{"compound": "NaTlO2", "space_group": "R-3m, No. 166", "system": "P = 4.5 GPa", "method": "GGA-PBEsol", "CBM effective mass [m_0]": 0.23}
{"compound": "GeP3", "space_group": "R-3m, No. 166", "method": "PBE+rVV10L", "atomic volume [Å^3/atom]": 17.9, "lab value": "volume = 17.81 Å³/atom (diffraction)"}